[DFT (LDA)] VPtSe3Te in Pm, ultrathin sheet, 2-layer: calculated Eg = 0.00 eV
[rVV10] Hg3In2GaTe3I3 in P31m: calculated Eg = 0.44 eV
[HISS] Fe2Zr3Si4, thin film exposing the (010) face, about 8 Å thick, orientation given in the ordered crystal's axes, with cobalt in place of the outermost iron: calculated Eg = 0.00 eV
[rVV10] HgSbTeI in Cm, (010) surface, 6.4 Å film: calculated Eg = 0.93 eV
[DFT-r2SCAN] Rh2Pd(100) surface in I4/mmm, 4.0 Å thick layer: calculated Eg = 0.00 eV
[DFT-HSE06] Ni2Cu in I41/amd, (001) surface, 5.2 Å film: calculated Eg = 0.00 eV
[DFT-HSE06] Ga2SnBi2(101) surface in I4/mmm, 7.5 Å thick layer: calculated Eg = 0.00 eV
[DFT-r2SCAN] CeFe2P2(100) surface in I4/mmm, 7.6 Å thick layer: calculated Eg = 0.00 eV
[GW (G0W0@r²SCAN)] calcium indium oxide in Cmcm: calculated Eg = 3.30 eV; vs observed: CaIn2O4 (orthorhombic, Pnma): band gap 3.88 eV (powder, diffuse reflectance)
[DFT-PBEsol] ScCrO4 in I41/amd, (110) surface, 7.2 Å film: calculated Eg = 0.00 eV
[mBEEF] CoNi2Sn4 in C2/m: calculated Eg = 0.00 eV
[DFT-HSE06] MgPb3S3Se(010) surface in Cm, 8.2 Å thick layer: calculated Eg = 2.17 eV
[r²SCAN+SOC] HfCuZn(10-10) surface in P-62m, 17.5 Å thick layer: calculated Eg = 0.00 eV
[DFT-HSE06] Ba2Mg6In(100) surface in C2/m, 5.3 Å thick layer: calculated Eg = 0.00 eV
[DFT-HSE06] SrCuMnSe3(110) surface in Cmcm, 3.7 Å thick layer: calculated Eg = 0.52 eV
[HISS] CaAu2In2 in I4/mmm, (100) surface, 6.5 Å film: calculated Eg = 0.00 eV
[TASK] Ga2AlP2Sb(010) surface in Cm, 8.0 Å thick layer: calculated Eg = 1.77 eV
[DFT-HSE06] KNaCdSnS4(100) surface in I-4, 10.5 Å thick layer: calculated Eg = 2.95 eV
[DFT-HSE06] Sc4GaC2Sb(11-20) surface in P-6m2, 8.3 Å thick layer: calculated Eg = 0.00 eV
[DFT-HSE06] ZrAg5(110) surface in P4/mmm, 4.1 Å thick layer: calculated Eg = 0.00 eV
[r²SCAN+SOC] MgPtPdAl in F-43m, (110) surface, 13.1 Å film: calculated Eg = 0.00 eV
[DFT-HSE06] Ti6ZnTe2 in P-62m, (10-10) surface, 12.2 Å film: calculated Eg = 0.00 eV
[HSEsol] CdZn2SeTe2 in I-4m2: calculated Eg = 1.55 eV
[DFT-HSE06] ordered Cs0.5Rb1.5PdSe2 in Cm: calculated Eg = 1.79 eV
[AM05] elemental ruthenium(11-20) surface in R-3m, 6.7 Å thick layer: calculated Eg = 0.00 eV; vs observed: bulk Ru (hexagonal, P63/mmc): band gap 0 eV (a metal, no gap)
[r²SCAN+SOC] Pt3In(100) surface in I4/mmm, 6.1 Å thick layer: calculated Eg = 0.00 eV; vs observed: bulk Pt3In (Cu3Au type, Pm-3m): band gap 0 eV (a metal, no gap)
[DFT-r2SCAN] Sc4PdNi2Zn in R-3m: calculated Eg = 0.00 eV
[evGW0@r²SCAN] α-rubidium azide: calculated Eg = 7.23 eV
[r²SCAN+rVV10] Nb4CoAs in P4/mcc: calculated Eg = 0.00 eV
[DFT-HSE06] PdAu3Al(001) surface in C2/m, 18.4 Å thick layer: calculated Eg = 0.00 eV
[HSEsol] Na4SnSe4(101) surface in P-42_1c, 10.8 Å thick layer: calculated Eg = 2.63 eV; vs observed: bulk Na4SnSe4 (tetragonal): band gap 2.17 eV (single crystal)
[HISS] Mg2ZrPb in P4/mmm: calculated Eg = 0.00 eV